First-principles data

Co₂BaAsPO₈ in R3, rhombohedral / revPBE (remark: doubtful) / density of states within about 0.4 eV of the Fermi level 0.339 states/eV per atom / spin polarisation near the Fermi level -99.91 %
ZnCd₃Se₄ in Cm, monoclinic, (010) plane strained biaxially by -1% / SevenNet-0 (machine-learned potential) / energy relative to the unstrained cell 1.127 meV/atom / mean in-plane stress, positive in tension -0.630 GPa
Pb2TiMnO6 in P4/mmm / DFT (PBE) / net magnetic moment 0.30 μB per atom
CSi₃O₈ in P3m1, trigonal / DFT (r2SCAN) / density 2.064 g/cm³ / mean distance to the nearest neighbour 1.497 Å / lattice constant a 5.028 Å / lattice constant c 8.240 Å / mean distance from the C site to its 4 nearest neighbours 1.391 Å
MoCaSr₂O₆ in Fm3̄m, cubic, pressure: 4.5 GPa / DFT (r2SCAN) / mean electron effective mass 0.88 electron masses
Na2MgCd in P63/mmc / MACE-MPA-0 (machine-learned potential) / volume 28.9 Å³ per atom
YAg2 in I4/mmm / DFT (r2SCAN) / density of states within about 0.2 eV of the Fermi level 0.384 states/eV per atom / mean Fermi velocity 6.024 10⁵ m/s
SnHfO₄ in Pmma, orthorhombic, (100) plane strained biaxially by -4.5% / DFT (r2SCAN) / mean electron effective mass 0.74 electron masses
Cd₃PSb in Pmm2, orthorhombic / DFT (PBEsol) / density of states within about 0.2 eV of the Fermi level 0.185 states/eV per atom
NbW₂TiSi₄ in Pmm2, orthorhombic / rev-vdW-DF2 / formation energy -0.17 eV per atom
PtTi₂ZrSi₄ in Pm, monoclinic / PET-OMat-S (machine-learned potential) / shear modulus (Hill average) 51.42 GPa / Young's modulus (Hill average) 134.8 GPa
Al₂Ga₂InN₅ in Cm, monoclinic, +2.4% uniaxial deformation along [001], cell otherwise fixed / DFT (PBEsol) / mean electron effective mass 0.19 electron masses
Cr₃WO₈ in Pm, monoclinic / DFT (PBEsol) (remark: doubtful: it includes the strain energy of another functional's geometry) / formation energy -1.98 eV per atom
SnGeO₄, 2D sheet, +0.8% uniaxial strain along the shortest lattice vector / DFT (PBEsol) / electron affinity 5.51 eV
Ni₁₅Ti₂Er₂ in R3̄m, rhombohedral / DFT (PBE) / volume 12.8 Å³ per atom
cubic calcium hafnate / DFT (PBE) / mean electron effective mass 0.52 electron masses
thortveitite-type indium disilicate, (100) plane strained biaxially by +1.5% / DFT (LDA) (remark: doubtful) / hole mass (harmonic mean over directions) 2.023 m_e
Ag₃YSi₂ in P6/mmm, hexagonal / DFT (PBEsol) / density 7.154 g/cm³ / mean distance to the nearest neighbour 2.696 Å / lattice constant a 5.545 Å / lattice constant c 4.085 Å / mean distance from the Y site to its 18 nearest neighbours 3.363 Å
SnSi6C3 in Cm, at 9 GPa / PET-MAD-S 1.6 (machine-learned potential) / volume 13.0 Å³ per atom
ZrTiCo₄Si₄ in C2/m, monoclinic / DFT (PBEsol) / formation energy -0.79 eV per atom
HgCdSeTe in P3m1, trigonal / DFT (PBE) / lattice constant a 4.548 Å / lattice constant c 7.452 Å / density 6.463 g/cm³ / mean distance to the nearest neighbour 2.753 Å
VWGeSi₃ in P4mm, tetragonal / SevenNet-l3i5 (machine-learned potential) (remark: without LO-TO splitting) / highest zone-center phonon frequency 477 cm⁻¹
PbTi2SnO6 in P4/mmm / DFT (PBEsol) / hole mass (harmonic mean over directions) 0.387 m_e
Y₂PTe₂O in P3̄m1, trigonal / DFT (PBE) / computed band gap 0.00 eV
CuIr in P6₃/mmc, hexagonal / DFT (PBEsol) / density 16.36 g/cm³ / mean distance to the nearest neighbour 2.617 Å / lattice constant a 2.660 Å / lattice constant c 8.474 Å / mean distance from the Ir site to its 12 nearest neighbours 2.638 Å
Ti₃PbSr₂O₉ in P4/mmm, tetragonal / TPSS / computed smallest direct gap 2.191 eV
AlIn₅As₆ in Cm, monoclinic / DFT (r2SCAN) / formation energy -0.42 eV per atom
GaIn₂Se₃, 2D sheet, +0.5% uniaxial strain along the shortest lattice vector / HSE06@PBE / computed band gap 2.37 eV
scandium aluminate (ScAlO₃) in I4/mcm, tetragonal / DFT (PBEsol) / mean electron effective mass 1.18 electron masses
H4NBr in P-43m / DFT (PBEsol) / Poisson's ratio (Hill average) 0.271 / longitudinal speed of sound in a polycrystal 3.946 km/s / transverse speed of sound in a polycrystal 2.212 km/s / elastic Debye temperature 336.4 K [measured: H4NBr (solid, Pm-3m): Debye temperature 223 K]
4H-Au in P63/mmc, -1.5% uniaxial strain along [0001] / TPSS / computed band gap 0.00 eV [measured: unstrained Au (Fm-3m): band gap 0 eV (a metal, no gap)]
CuYLaO₄ in Aem2, orthorhombic, (010) plane strained biaxially by +2.4% / DFT (PBE) / density of states within about 0.4 eV of the Fermi level 0.152 states/eV per atom / energy relative to the unstrained cell 9.746 meV/atom / mean in-plane stress, positive in tension 4.975 GPa